First-principles data

compound  symmetry  case  method  remark  cell volume per atom [Å³/atom]  expt.
rhombohedral AlRu  R$\bar{3}$m, rhombohedral  -  LDA  -  13.5  AlRu (Pm-3m): volume = 13.39 Å³/atom (diffraction)
tetragonal HfZnCu$_2$Se$_4$  I$\bar{4}$, tetragonal  uniaxial strain ε = -1% along [001]  PBEsol  -  22.4  -
monoclinic Ti$_3$HfSi$_4$  Pm, monoclinic  biaxially strained by +1% in the (001) plane  MACE-MPA-0 (machine-learned potential)  -  15.5  -
ordered In₀.₅Ga₀.₂₅Al₀.₂₅P  No. 156  P3m1 chemical order, 30% hetero-pairs  GFN1-xTB (tight binding)  -  24.0  -
monoclinic Ga$_4$InAlAs$_6$  Cm, monoclinic  biaxially strained by +2.4% in the (001) plane  PBEsol  -  24.4  -
rhombohedral NbTaLi$_2$O$_6$  R$\bar{3}$, rhombohedral  biaxially strained by -4.5% in the (11$\bar{2}$0) plane  PET-MAD-S 1.6 (machine-learned potential)  -  9.9  -
LaBi2  Cmce  -  MACE-MPA-0 (machine-learned potential)  -  33.6  -
rhombohedral MnLiS$_2$  R$\bar{3}$m, rhombohedral  biaxially strained by -1.5% in the (10$\bar{1}$0) plane  PET-OMat-S (machine-learned potential)  not the ground state  16.4  -
hexagonal Ir$_6$ZrGe$_3$Si$_3$  P$\bar{6}$m2, hexagonal  -  r2SCAN  -  15.3  -
MgZn7S6Se2  P3m1  +1.5% biaxial strain in the (0001) plane  PET-OMat-S (machine-learned potential)  -  21.8  -
trigonal Sc$_2$YN$_3$  P$\bar{3}$m1, trigonal  -  PET-OMat-S+D3(BJ) (machine-learned potential)  -  12.3  -
trigonal ZnMgO$_2$  P3m1, trigonal  biaxially strained by +1.6% in the (0001) plane  rigid-ion Morse (force field)  -  11.9  -
bcc Ir  -  -  PET-OMat-S (machine-learned potential)  -  15.1  Ir (Fm-3m): volume = 14.15 Å³/atom (diffraction)
4H-Ge  -  -  LDA  -  22.3  Ge (Fd-3m): volume = 22.63 Å³/atom (298 K, diffraction)
orthorhombic Ga$_4$PAs$_2$Sb  Amm2, orthorhombic  uniaxial strain ε = +2% along [010]  GFN1-xTB (tight binding)  -  25.0  -
cubic AlLa$_3$  Pm$\bar{3}$m, cubic  -  LDA  -  28.2  -
monoclinic Si$_2$GeO$_6$  C2, monoclinic  biaxially strained by +0.8% in the (001) plane  vdW-DF-C09  -  12.2  -
cubic ReMgSr$_2$S$_6$  Fm$\bar{3}$m, cubic  initialized in the I4/mmm phase  r2SCAN  -  22.1  -
trigonal MgHgS$_2$  P3m1, trigonal  -  rSCAN  -  24.4  -
NbSSe  R3m  -  GFN1-xTB (tight binding)  -  16.4  -
cubic Co$_4$MoTa  F$\bar{4}$3m, cubic  -  PET-OMat-S (machine-learned potential)  -  12.3  -
rhombohedral FeBi$_2$RuO$_6$  R3, rhombohedral  -  PET-OMat-S (machine-learned potential)  -  13.2  -
cubic perovskite NbBaO$_3$  -  -  PBEsol  -  13.6  volume = 13.18 Å³/atom (diffraction)
monoclinic Ti$_2$SiGe  C2/m, monoclinic  biaxially strained by -1% in the (001) plane  PBEsol  -  14.7  -